Simulation summary

According to DFT (PBEsol), NiO [P42/mmc] (+1% uniaxial strain along [100]) has a lattice constant c of 4.943 Å, a density of 6.428 g/cm³, a mean distance to the nearest neighbour of 1.864 Å, a shortest distance from Ni to its first shell of neighbours of 1.862 Å, a longest distance from Ni to its first shell of neighbours of 1.869 Å and a mean transverse strain of -0.234 %. In experiments on unstrained NiO (bunsenite, Fm-3m), the density is 6.67 g/cm³.
According to DFT (PBE), Pb5Sn2S5Se2 [R3m] (-1.5% biaxial strain in the (10-10) plane) has a lattice constant c of 71.94 Å, a density of 7.033 g/cm³, a mean distance to the nearest neighbour of 2.959 Å, a shortest distance from S to its first shell of neighbours of 2.880 Å, a longest distance from S to its first shell of neighbours of 3.028 Å and a strain normal to the (10-10) plane of 1.308 %.
According to DFT (PBEsol), rhombohedral Cu₃InO₂ [R3̄m] (remark: doubtful) has a lattice constant c of 9.813 Å.
According to DFT (PBEsol), rhombohedral ordered Sn₀.₄Si₀.₆C [R3m] (+3% biaxial strain in the (10-10) plane) has a lattice constant c of 41.60 Å, a density of 4.842 g/cm³, a mean distance to the nearest neighbour of 1.955 Å, a shortest distance from Si to its first shell of neighbours of 1.884 Å, a longest distance from Si to its first shell of neighbours of 2.024 Å and a strain normal to the (10-10) plane of -1.270 %.
At the DFT (PBE) level, rhombohedral Cu₃Pt₂ [R3̄m] (+2% biaxial strain in the (11-20) plane) shows a lattice constant c of 32.94 Å, a density of 13.78 g/cm³, a mean distance to the nearest neighbour of 2.613 Å, a shortest distance from Cu to its first shell of neighbours of 2.577 Å and a longest distance from Cu to its first shell of neighbours of 2.736 Å.
According to DFT (PBEsol), anatase-type SnO₂ [I4₁/amd] (-3% biaxial strain in the (100) plane) has a lattice constant c of 9.957 Å, a density of 6.311 g/cm³, a mean distance to the nearest neighbour of 2.016 Å, a shortest distance from Sn to its first shell of neighbours of 2.004 Å, a longest distance from Sn to its first shell of neighbours of 2.082 Å and a strain normal to the (100) plane of 1.905 %. When unstrained SnO2 (P42/mnm) is measured, the density is 7 g/cm³ (288 to 298 K).
According to DFT (PBE), tetragonal NbHf₄N₅ [I4/mmm] (-2.4% biaxial strain in the (100) plane) has a lattice constant c of 22.11 Å, a density of 13.04 g/cm³, a mean distance to the nearest neighbour of 2.198 Å, a shortest distance from N to its first shell of neighbours of 2.156 Å, a longest distance from N to its first shell of neighbours of 2.249 Å and a strain normal to the (100) plane of 1.922 %.
At the DFT (PBEsol) level, hexagonal V₇Ta₃Ge₆ [P6̄2m] (+4.5% biaxial strain in the (10-10) plane) shows a lattice constant c of 5.149 Å, a density of 9.072 g/cm³, a mean distance to the nearest neighbour of 2.532 Å, a shortest distance from Ta to its first shell of neighbours of 2.556 Å, a longest distance from Ta to its first shell of neighbours of 3.383 Å and a strain normal to the (10-10) plane of -2.712 %.
At the PBE+D3(BJ) level, trigonal ZrSSe [P3̄m1] (remark: doubtful) shows a lattice constant c of 11.77 Å.
At the DFT (PBE) level, LaCeH6 [R-3m] (+1.5% biaxial strain in the (11-20) plane) shows a lattice constant c of 19.38 Å, a density of 5.556 g/cm³, a mean distance to the nearest neighbour of 2.378 Å, a shortest distance from Ce to its first shell of neighbours of 2.379 Å, a longest distance from Ce to its first shell of neighbours of 2.404 Å and a strain normal to the (11-20) plane of -0.653 %.
According to DFT (PBE), tetragonal ordered Mg₀.₅Zn₀.₅Se [P4̄m2] (-0.5% biaxial strain in the (100) plane) has a lattice constant c of 5.858 Å, a density of 4.098 g/cm³, a mean distance to the nearest neighbour of 2.515 Å, a shortest distance from Se to its first shell of neighbours of 2.494 Å, a longest distance from Se to its first shell of neighbours of 2.577 Å and a strain normal to the (100) plane of 0.417 %.
At the PBE+D3(BJ) level, hexagonal MoBr₃ [P6₃/mcm] (+1.6% biaxial strain in the (10-10) plane) shows a lattice constant c of 6.058 Å, a density of 4.859 g/cm³, a mean distance to the nearest neighbour of 2.588 Å, a shortest distance from Mo to its first shell of neighbours of 2.587 Å, a longest distance from Mo to its first shell of neighbours of 2.589 Å and a strain normal to the (10-10) plane of -0.742 %. As measured, unstrained MoBr3 (hexagonal, P63/mcm) has a density of 4.89 g/cm³ (298 K).
According to DFT (PBE), Sn3GeSi2 [P3m1] (+1% biaxial strain in the (10-10) plane) has a lattice constant c of 10.69 Å, a density of 4.642 g/cm³, a mean distance to the nearest neighbour of 2.581 Å, a shortest distance from Sn to its first shell of neighbours of 2.644 Å, a longest distance from Sn to its first shell of neighbours of 2.892 Å and a strain normal to the (10-10) plane of -0.555 %.
According to DFT (PBEsol), rhombohedral ordered PbZr₀.₅Ti₀.₅O₃ [R3m] (remark: doubtful) has a lattice constant c of 14.17 Å and a mean distance from the Zr site to its 6 nearest neighbours of 2.099 Å.
At the DFT (r2SCAN) level, tetragonal W₂NbGe₃Si₃ [I4mm] (-1% biaxial strain in the (100) plane) shows a lattice constant c of 24.11 Å, a density of 9.755 g/cm³, a mean distance to the nearest neighbour of 2.637 Å, a shortest distance from W to its first shell of neighbours of 2.635 Å, a longest distance from W to its first shell of neighbours of 2.725 Å and a strain normal to the (100) plane of 0.830 %.
At the DFT (PBE) level, tetragonal MoTiSr₂O₆ [I4/m] (-4.5% uniaxial strain along [100]) shows a lattice constant c of 8.043 Å, a density of 5.614 g/cm³, a mean distance to the nearest neighbour of 2.114 Å, a shortest distance from Sr to its first shell of neighbours of 2.682 Å, a longest distance from Sr to its first shell of neighbours of 2.930 Å and a mean transverse strain of 1.287 %.
According to DFT (PBEsol), W5Ge3 [P63/mcm] (+0.5% biaxial strain in the (10-10) plane) has a lattice constant c of 5.170 Å, a density of 15.55 g/cm³, a mean distance to the nearest neighbour of 2.552 Å, a shortest distance from W to its first shell of neighbours of 2.536 Å, a longest distance from W to its first shell of neighbours of 3.228 Å and a strain normal to the (10-10) plane of -0.489 %.
According to DFT (PBE), tetragonal ordered SnS₀.₅Se₀.₅ [P4/mmm] (+1.6% uniaxial strain along [100]) has a lattice constant c of 5.952 Å, a density of 5.449 g/cm³, a mean distance to the nearest neighbour of 2.976 Å, a shortest distance from Sn to its first shell of neighbours of 2.976 Å, a longest distance from Sn to its first shell of neighbours of 2.987 Å and a mean transverse strain of -0.545 %.
According to rev-vdW-DF2, tetragonal SnZnO₂ [P4/nmm] (remark: doubtful) has a lattice constant c of 8.796 Å.
At the DFT (PBE) level, tetragonal PbHfBa₂O₆ [P4/mmm] (+4.5% uniaxial strain along [100]) shows a lattice constant c of 8.448 Å, a density of 7.865 g/cm³, a mean distance to the nearest neighbour of 2.293 Å, a shortest distance from Hf to its first shell of neighbours of 2.052 Å, a longest distance from Hf to its first shell of neighbours of 2.232 Å and a mean transverse strain of -0.907 %.
At the DFT-LDA level, rhombohedral FeBiO₃ [R3c] (+2% biaxial strain in the (10-10) plane) shows a lattice constant c of 13.32 Å, a density of 9.331 g/cm³, a mean distance to the nearest neighbour of 1.996 Å, a shortest distance from O to its first shell of neighbours of 1.894 Å, a longest distance from O to its first shell of neighbours of 1.972 Å and a strain normal to the (10-10) plane of -1.907 %. In the lab, unstrained FeBiO3 (R3c) shows a = 5.578, c = 13.865 Å (powder XRD) and a density of 8.31 g/cm³ (polycrystal, pycnometer).
According to DFT (PBE), 24R-SiC (+1.5% uniaxial strain along [11-20]) has a lattice constant c of 60.63 Å, a density of 3.142 g/cm³, a mean distance to the nearest neighbour of 1.896 Å, a shortest distance from C to its first shell of neighbours of 1.895 Å, a longest distance from C to its first shell of neighbours of 1.908 Å and a mean transverse strain of -0.218 %. In the lab, unstrained SiC (27R, R3m) shows a = 3.073, c = 67.86 Å. In the lab, unstrained SiC (moissanite (hexagonal), P63mc) shows a density of 3.2 g/cm³.
According to DFT (PBEsol), rhombohedral ordered Mg₀.₅Cd₀.₅S [R3m] (-3% biaxial strain in the (10-10) plane) has a lattice constant c of 19.23 Å, a density of 3.629 g/cm³, a mean distance to the nearest neighbour of 2.440 Å, a shortest distance from Cd to its first shell of neighbours of 2.496 Å, a longest distance from Cd to its first shell of neighbours of 2.503 Å and a strain normal to the (10-10) plane of 3.337 %.
According to DFT (PBEsol), Ba2Co2OS2F2 [I4/mmm] (remark: doubtful) has a lattice constant c of 18.85 Å.